silver antimony telluride (R3̄m, #166) | r2SCAN (remark: doubtful) | average vF: 5.997 10⁵ m/s
WMo2ReS8, sheet, +2.4% biaxial strain in its plane | PBE | density of states N(E) averaged over approximately EF ± 0.2 eV: 0.294 states/eV per atom | E_strain: 12.98 meV/atom | average in-plane stress σ2D (+ tensile, − compressive): 2.966 N/m
MnFeCo₆ (P4/mmm, #123) | PBE (remark: doubtful) | net spin moment: 1.67 μ_B/atom
V2C (Fd-3m), on the lattice of Ti2C | PBE (remark: doubtful) | density of states N(E) averaged over approximately EF ± 0.4 eV: 1.219 states/eV per atom
ordered Ge₀.₁Si₀.₉ (R3m, #160), uniaxially strained by -0.8% along [0001] | PBEsol | E_strain: 0.681 meV/atom | uniaxial stress σ (positive in tension): -1.357 GPa
Sc2InN3 (P-3m1) | PBEsol | volume: 11.6 A^3/atom
gamma-gallium(II) selenide (R3m, #160), (0001) biaxial strain, ε = -2% | r2SCAN+D3(BJ) | volume: 23.8 A^3/atom; vs observed: unstrained GaSe (P63/mmc): volume 24.24 Å³/atom (diffraction)
ordered In₀.₁₂₅Al₀.₈₇₅N (P3m1, #156), (101̄0) biaxial strain, ε = -2% | MACE-MPA-0+D3(BJ) (machine-learned potential) | E_strain: 9.707 meV/atom | avg. in-plane stress (+ = tension): -7.371 GPa
A15 V3Au (Pm-3n) | MACE-MPA-0 (machine-learned potential) | E_f: -0.04 eV/atom
VTi₃Si₈ (Amm2, #38) | rSCAN | computed energy gap: 0.00 eV
B2 ruthenium aluminide, (001) biaxial strain, ε = -1.2% | LDA | density of states N(E) averaged over approximately EF ± 0.2 eV: 0.766 states/eV per atom | average vF: 5.710 10⁵ m/s
CrFe4Co10Ga5 (R-3m) | PBE | largest local spin magnetic moment μ_spin: 2.790 μ_B
Sb₂OSe₂, atomically thin sheet | PBEsol | computed energy gap: 0.00 eV
Sn₂CSi₅ (Cmm2, #35), uniaxially strained by -1% along [100] | PBE0 | computed energy gap: 0.00 eV
ordered Cd₀.₅Hg₀.₅S (R3m, #160) | PET-OMat-S (machine-learned potential) | lowest Γ-point phonon frequency excluding acoustic modes (imaginary reported as negative): 32.69 cm-1
ordered Ga₀.₅Al₀.₅N (R3̄m, #166) | HSE06@PBE | computed energy gap: 3.62 eV
Zr₄CN₃ (Pmmm, #47), same cell size and shape as Ti₄CN₃ | LDA | density of states N(E) averaged over approximately EF ± 0.2 eV: 0.249 states/eV per atom
ordered Ta₀.₅Nb₀.₅Si (R3̄m, #166), external pressure of 12 GPa | r2SCAN | cell parameter a: 3.555 angstrom | lattice parameter c: 17.36 angstrom | ρ: 8.649 g/cm³ | mean NN distance: 2.511 angstrom | shortest bond length from Si to its first coordination sphere: 2.511 angstrom | maximum first-shell Si–neighbour separation r_max: 2.512 angstrom
GdLiAl₃ (I4mm, #107), same cell size and shape as GdCuAl₃ | PBEsol | mean NN distance: 2.537 angstrom | Li-site bond length averaged over the 5 nearest neighbours: 2.433 angstrom
lanthanum arsenide (F4̄3m, #216) | HSE06+D3(BJ)+SOC | computed energy gap: 2.00 eV
CSi₃ (P3m1, #156) | PET-OMAD-S (machine-learned potential) | volume: 14.5 A^3/atom
AsSb₃ (Cm, #8), (100) biaxial strain, ε = -0.5% | LDA (remark: doubtful) | density of states N(E) averaged over approximately EF ± 0.2 eV: 0.160 states/eV per atom
Zn₂Sc₂O₅ (P6₃/mmc, #194) | PBE | E_f: -2.52 eV/atom
YScGaN3 (Pm) | PBE | electron effective mass m*: 0.39 m₀
Ti₆CN₅ (C2/m, #12), (100) biaxial strain, ε = +2% | PBEsol | volume: 9.6 A^3/atom
Ga₄TeSe₂S (P3m1, #156), (0001) plane strained biaxially by -4.5%, remaining dimensions unchanged | PBE+D3(BJ) | mean NN distance: 2.435 angstrom | shortest bond length from Te to its first coordination sphere: 2.573 angstrom | maximum first-shell Te–neighbour separation r_max: 2.573 angstrom
K₂TaNbO₆ (P4/mmm, #123), uniaxially strained by +3% along [100] | LDA | E_strain: 13.97 meV/atom | uniaxial stress σ (positive in tension): 11.57 GPa
Mg₂ZnO₃ (P3̄m1, #164), under uniaxial strain of +1.6% in the [0001] direction, other dimensions fixed | PBEsol | lowest Γ-point phonon frequency excluding acoustic modes (imaginary reported as negative): 129.0 cm-1 | mean high-frequency relative permittivity: 3.827 | n∞ (orientational average): 1.956 | birefringence Δn (ne − no): -0.012
GaAlAsSb (P3m1, #156), same cell size and shape as GaAlPSb | PBE+D3 | GH: 34.27 GPa | Young's modulus (Voigt–Reuss–Hill average): 89.03 GPa | elastic stiffness coefficient c11: 125.0 GPa | elastic stiffness coefficient c12: 54.17 GPa | elastic stiffness coefficient c13: 39.29 GPa
cubic strontium titanium oxide (Pm3̄m, #221), uniaxially strained by -2% along [110] | rigid-ion Morse (force field) | lowest Γ-point phonon frequency excluding acoustic modes (imaginary reported as negative): 166.1 cm-1
W₈Cr₂Re₅ (P4₂/mnm, #136) | PBE | cell parameter a: 9.632 angstrom | lattice parameter c: 5.054 angstrom
HfGeO4 (P-4m2) | HSE06 | computed minimum direct band gap: 2.487 eV